Within HSE03, the TiSiC2 (11-20) surface (space group R3m) (d_slab = 4.8 Å) is found to have a calculated Eg of 0.60 eV.

In experiments on HfTiO4 (orthorhombic, Pbcn), the optical gap is 3.42 eV (nanostructure, nanocrystalline sputtered film, allowed indirect transition, optical transmission). HfTiO4 (space group Pc) was studied in HSEsol, where its calculated Eg equals 4.56 eV.

The (100) surface of PbCdS2 (space group Pmn21) (3.9 Å film) was studied in HSE06, where its calculated Eg equals 2.15 eV.

A (11-20)-oriented surface of In2GaAs3 (indium gallium arsenide) (space group P3m1) (d_slab = 8.6 Å) was studied in HSE06, where its calculated Eg equals 1.49 eV.

The (11-20) surface of Zn4S3Te (space group P3m1) (5.9 Å film) was studied in PBEsol, where its calculated Eg equals 2.17 eV.

Within LDA, the (010) surface of ScInN2 (space group Pmmn) (4.6 Å film) is found to have a calculated Eg of 1.29 eV.

The (010) surface of InGa2Al3As6 (space group Cm) (6.1 Å film) was studied in HSE06@PBE, where its calculated Eg equals 0.84 eV.

A two-dimensional structure of BiSc3Se2S4 was studied in PBEsol0, where its calculated Eg equals 3.10 eV.

Within HSE06@PBE, the α-cristobalite-like carbon dioxide (100) surface (d_slab = 6.1 Å) is found to have a calculated Eg of 7.14 eV.

Within r2SCAN, the intermetallic Ag2Al5 (11-20) surface (space group R-3m) (d_slab = 7.2 Å) is found to have a calculated Eg of 0.00 eV.

As measured, bulk TeI (α, P-1) has an optical gap of 1.32 eV (optical). Within PBE0@PBE, a two-dimensional structure of α-tellurium monoiodide (space group P-1) (1-layer) is found to have a calculated Eg of 2.21 eV.

Within PBE+D3(BJ), a two-dimensional structure of BiSb3Se2Te4 (space group Pm) (2-layer-thick film) is found to have a calculated Eg of 0.40 eV.

Within B3LYP, ScZnAlO4 (scandium zinc aluminum oxide) (space group Imma) is found to have a calculated Eg of 5.78 eV.

WMoTe4 (tungsten molybdenum telluride) (space group Pmmn) was studied in HSE06@PBE, where its calculated Eg equals 1.16 eV.

Within B3LYP, AlInGa4As6 (aluminum indium gallium arsenide) (space group C222) is found to have a calculated Eg of 1.24 eV.

In experiments on bulk SnO2 (rutile, P42/mnm), the band gap is 3.7 eV. the rutile tin dioxide (001) surface (space group P42/mnm) (d_slab = 8.1 Å) was studied in PBE, where its calculated Eg equals 0.52 eV.

Within PBEsol+D3, the Ga3PSb2 (100) surface (space group I-4m2) (d_slab = 6.3 Å) is found to have a calculated Eg of 0.00 eV.

the CSi3 (11-20) surface (space group R3m) (d_slab = 3.4 Å) was studied in PBE+D3, where its calculated Eg equals 0.79 eV.

In the lab, SiO2 (α-quartz, P3121) shows a band gap of 8.9 eV. orthorhombic tridymite (silica) (space group C2221) was studied in r²SCAN+rVV10, where its calculated Eg equals 6.09 eV.

Measurements on bulk CdZnSe2 (alloy, F-43m) find a band gap of 2.1 eV (experimental value quoted from Adachi's 2009 compilation). Within PBE, the (010) surface of CdZnSe2 (space group Cm) (4.1 Å film) is found to have a calculated Eg of 2.41 eV.

Within LDA, the CsRbSiBrI5 (010) surface (space group Imm2) (d_slab = 15.9 Å) is found to have a calculated Eg of 0.23 eV.

Within HSE06@PBE, KLiTa2O6 (potassium lithium tantalum oxide) (space group R3) is found to have a calculated Eg of 4.76 eV.

SnGe2O6 (space group C2) was studied in LDA, where its calculated Eg equals 2.51 eV.

A two-dimensional structure of aluminum nitride was studied in HSE06, where its calculated Eg equals 4.04 eV.

Mo2SiGe (space group P21) was studied in r2SCAN, where its calculated Eg equals 0.00 eV.

Measurements on bulk TiN (rock-salt (B1), Fm-3m) find a band gap of 0 eV (a metal, no gap). Within PBE, the (001) surface of rock-salt TiN (space group Fm-3m) (4.2 Å film) is found to have a calculated Eg of 0.00 eV.

The (100) surface of Hf2Pd (space group I4/mmm) (8.2 Å film) was studied in r²SCAN+D3(BJ), where its calculated Eg equals 0.00 eV.

A (001) film of LaBi (about 10 Å thick) was studied in HSE06, where its calculated Eg equals 0.00 eV.

When bulk Ta2O5 (orthorhombic) is measured, the band gap is 4.1 eV. The (010) surface of Ta2O5 (space group Cmmm) (13.0 Å film) was studied in PBE, where its calculated Eg equals 0.95 eV.

As measured, AlF3 (R-3c) has a band gap of 11.0 eV (approximate value). aluminum fluoride (space group R-3m) was studied in PBE, where its calculated Eg equals 7.31 eV.

Within HSE03, a two-dimensional structure of BeSiCS is found to have a calculated Eg of 0.97 eV.

As measured, bulk SiC (3C, F-43m) has a band gap of 2.36 eV (300 K). the 3C-silicon carbide (110) surface (space group F-43m) (H-capped slab of thickness 7.7 Å) was studied in HSE06@PBE, where its calculated Eg equals 3.02 eV.